Cd2SSe (space group P-1) was studied in HSE, where its calculated largest Eg near the Fermi energy equals 0.804 eV and its calculated highest occupied to lowest unoccupied eigenvalue gap equals 0.804 eV.

Pb substituting for Se (site 2 of 2) in SeO2 (space group Pmc21) (12.5% Pb) was studied in GW (G₀W₀@r2SCAN), where its calculated largest Eg near the Fermi energy equals 1.730 eV and its calculated highest occupied to lowest unoccupied eigenvalue gap equals 1.730 eV.

Within DD-r2SCANH, a Se-on-O substitution in Bi2BaO6 (space group P-31m) (site fraction 1/18) is found to have a calculated largest Eg near the Fermi energy of 2.542 eV and a calculated highest occupied to lowest unoccupied eigenvalue gap of 2.542 eV. Experiment gives undoped Bi2BaO6 (PbSb2O6 type, P-31m) a band gap of 1.93 eV.

Within GGA-PBEsol, a P-on-Zn substitution in ilmenite-type SnZnO3 (space group R-3) (12.5% P doping) (remark: doubtful) is found to have a calculated largest Eg near the Fermi energy of 0.811 eV. As measured, undoped SnZnO3 (R-3) has an optical gap of 3.7 eV (at an unstated temperature, by optical absorption).

An O-on-N substitution (next to 2 Al and 2 Ga) in Al2GaInN4 (space group Amm2) (site fraction 1/32) was studied in HSE, where its calculated largest Eg near the Fermi energy equals 2.627 eV and its calculated highest occupied to lowest unoccupied eigenvalue gap equals 0.000 eV.

Within HSE, W substituting for Zn in ilmenite-type ZnGeO3 (space group R-3) (1 in 8) (remark: doubtful: the moment doesn't fit the electron count, so bands are partly filled on this k-mesh) is found to have a calculated largest Eg near the Fermi energy of 3.086 eV, a calculated highest occupied to lowest unoccupied eigenvalue gap of 0.000 eV, a net magnetic moment of the simulation cell (spin only) of 3 μ_B and a maximum spin magnetic moment on a single atom of 1.715 μ_B.

Within HSE, a Sr-on-Y substitution in rock-salt YN (3.7% Sr doping) is found to have a calculated largest Eg near the Fermi energy of 1.158 eV and a calculated highest occupied to lowest unoccupied eigenvalue gap of 0.000 eV. When undoped YN (Fm-3m) is measured, the band gap is 1.5 eV.

Within GGA-PBEsol, CuRb2F5 (space group P4/mmm) is found to have a calculated largest Eg near the Fermi energy of 4.278 eV and a calculated highest occupied to lowest unoccupied eigenvalue gap of 0.298 eV.

A N-on-O substitution (site 1 of 3) in SnGe3O8 (space group Cmmm) (site fraction 1/16) was studied in HSE06@PBE, where its calculated largest Eg near the Fermi energy equals 2.740 eV, its calculated highest occupied to lowest unoccupied eigenvalue gap equals 2.740 eV, its net magnetic moment of the simulation cell (spin only) equals 1 μ_B and its maximum spin magnetic moment on a single atom equals 0.295 μ_B.

Within M06-HF, S substituting for Te in LaTlSeTe (space group R3m) (14.3% S) is found to have a calculated largest Eg near the Fermi energy of 7.169 eV and a calculated highest occupied to lowest unoccupied eigenvalue gap of 7.169 eV.

A Pb-on-Tl substitution in TlKI2 (space group R-3m) (site fraction 1/7) was studied in GGA-PBEsol (remark: doubtful: the moment doesn't fit the electron count, so bands are partly filled on this k-mesh), where its calculated largest Eg near the Fermi energy equals 2.546 eV and its calculated highest occupied to lowest unoccupied eigenvalue gap equals 0.000 eV.

Within Hartree-Fock, ilmenite TiNiO3 (space group R-3) (remark: not the ground state) is found to have a calculated largest Eg near the Fermi energy of 13.83 eV and a calculated highest occupied to lowest unoccupied eigenvalue gap of 13.83 eV.

Within DSH, a Pt-on-Mg substitution in orthorhombic MgGeN2 (site fraction 1/8) is found to have a calculated largest Eg near the Fermi energy of 2.696 eV and a calculated highest occupied to lowest unoccupied eigenvalue gap of 2.696 eV. Measurements on MgGeN2 (Pna21) find a band gap of 4.28 eV (film, optical transmittance).

A neutral Hf vacancy (next to 6 S) in Zr2Hf3S6Se4 (space group P3m1) (periodic cell with 45 atoms) was studied in DD-PBE0, where its calculated largest Eg near the Fermi energy equals 0.740 eV and its calculated highest occupied to lowest unoccupied eigenvalue gap equals 0.740 eV.

Within LDA, In substituting for Zr in ZrS3 (space group P21/m) (1 in 8) is found to have a calculated largest Eg near the Fermi energy of 0.572 eV and a calculated highest occupied to lowest unoccupied eigenvalue gap of 0.000 eV. When undoped ZrS3 (monoclinic, P21/m) is measured, the optical gap is 2.17 eV (single crystal, optical transmission).

Within MS-PBEl, an Al-on-Sn substitution in SnPbS2 (space group R-3m) (site fraction 1/7) is found to have a calculated largest Eg near the Fermi energy of 0.477 eV and a calculated highest occupied to lowest unoccupied eigenvalue gap of 0.000 eV. When undoped SnPbS2 (Pnma) is measured, the optical gap is 1.05 eV.

monoclinic SnF2 was studied in OFR2, where its calculated largest Eg near the Fermi energy equals 3.136 eV and its calculated highest occupied to lowest unoccupied eigenvalue gap equals 3.136 eV.

A N-on-O substitution (next to 2 Li and 1 Ta) in TaLiO3 (space group Cmcm) (site fraction 1/18) was studied in HSE06@PBE (remark: doubtful), where its calculated largest Eg near the Fermi energy equals 2.333 eV. In experiments on undoped TaLiO3 (R3c), the band gap is 4.8 eV.

Within HSE, CdHg4Te5 (space group I-4) is found to have a calculated largest Eg near the Fermi energy of 0.212 eV and a calculated highest occupied to lowest unoccupied eigenvalue gap of 0.212 eV. Experiment gives Hg0.8Cd0.2Te (alloy, F-43m) a band gap of 0.16 eV (298 K, optical absorption).

Within HISS, a S-on-Se substitution in CdCuCsSe2 (space group Cmme) (site fraction 1/12) is found to have a calculated largest Eg near the Fermi energy of 3.178 eV and a calculated highest occupied to lowest unoccupied eigenvalue gap of 3.178 eV.

A Pt-on-Cu substitution in Cu2SrO2 (space group I41/amd) (site fraction 1/12) was studied in r2SCAN+rVV10, where its calculated largest Eg near the Fermi energy equals 1.435 eV and its calculated highest occupied to lowest unoccupied eigenvalue gap equals 0.081 eV. Measurements on undoped Cu2SrO2 (I41/amd) find a band gap of 3.3 eV.

Pb substituting for Ni in BaNiO3 (space group P63mc) (1 in 6) was studied in evGW0@r2SCAN, where its calculated largest Eg near the Fermi energy equals 3.524 eV and its calculated highest occupied to lowest unoccupied eigenvalue gap equals 3.524 eV.

Within r²SCAN, a neutral S vacancy (site 1 of 3) in a sheet of Sn2V2S3Se5 (periodic cell with 36 atoms) is found to have a calculated largest Eg near the Fermi energy of 0.201 eV.

A P-on-Te substitution (next to 3 Hg and 1 Mg) in Hg2MgSTe2 (space group Cm) (site fraction 1/12) was studied in HSE, where its calculated largest Eg near the Fermi energy equals 0.784 eV and its calculated highest occupied to lowest unoccupied eigenvalue gap equals 0.000 eV.

Within DSH, a neutral Ga interstitial in GaCsS3 (space group P21/c) (periodic cell with 40 atoms) (remark: doubtful) is found to have a calculated largest Eg near the Fermi energy of 2.374 eV. As measured, undoped GaCsS3 (P21/c) has a band gap of 2.78 eV (powder, optical absorption edge).

A neutral Te vacancy (site 1 of 8) in ZnCd7Te8 (space group P3m1) (periodic cell with 48 atoms) was studied in GGA-PBEsol, where its calculated largest Eg near the Fermi energy equals 0.679 eV and its calculated highest occupied to lowest unoccupied eigenvalue gap equals 0.679 eV.

Within HSE, an Al-on-Hg substitution in Zn2HgS2Te (space group Imm2) (site fraction 1/5) is found to have a calculated largest Eg near the Fermi energy of 1.084 eV and a calculated highest occupied to lowest unoccupied eigenvalue gap of 0.000 eV.

Within r2SCAN+D3(BJ), a neutral Cd vacancy (site 2 of 3) in Cd5MgTe6 (space group P-4m2) (periodic cell with 24 atoms) (remark: doubtful) is found to have a calculated largest Eg near the Fermi energy of 1.399 eV.

Within HSE, orthorhombic perovskite SnSrO3 (space group Pnma) is found to have a calculated largest Eg near the Fermi energy of 3.597 eV and a calculated highest occupied to lowest unoccupied eigenvalue gap of 3.597 eV. Experiment gives SnSrO3 (Pnma) an optical gap of 4.06 eV (perovskite).

Within r²SCAN, a Br-on-O substitution (site 3 of 3) in SnSr2O4 (space group P42/ncm) (site fraction 1/16) is found to have a calculated largest Eg near the Fermi energy of 2.477 eV and a calculated highest occupied to lowest unoccupied eigenvalue gap of 0.000 eV. Measurements on undoped SnSr2O4 (Cmce) find an optical gap of 4.6 eV (roughly, at an unstated temperature, by optical absorption).

Within r²SCAN, a neutral O vacancy (5-fold site) in SnCd2O4 (space group Pbam) (periodic cell with 28 atoms) is found to have a calculated largest Eg near the Fermi energy of 0.288 eV and a calculated highest occupied to lowest unoccupied eigenvalue gap of 0.288 eV.

S substituting for O (site 5 of 5) in H2CuSeO5 (space group P-1) (1 in 20) was studied in HSE (remark: doubtful), where its calculated largest Eg near the Fermi energy equals 3.089 eV.